{"formula": "Rb2AgNbTe4", "sg": "Fddd", "xc": "r²SCAN+rVV10", "V/N [A^3/atom]": 38}
{"formula": "CaHf7O15", "sg": "No. 1", "xc": "an estimate of Ce³⁺'s light (r²SCAN+U ΔSCF and a learned potential's force constants)", "estimated Stokes shift for trivalent cerium [eV]": 0.72, "estimated FWHM of each of the two Ce³⁺ emission bands at 300 K [meV]": 353}
{"formula": "Na2LaGe4", "sg": "Immm", "xc": "r2SCAN meta-GGA", "G-modulus [GPa]": 24, "Young's modulus [GPa]": 60}
{"formula": "Y4HfN5", "sg": "No. 79", "case": "(130) face", "xc": "r2SCAN meta-GGA", "work function [eV]": 1.7}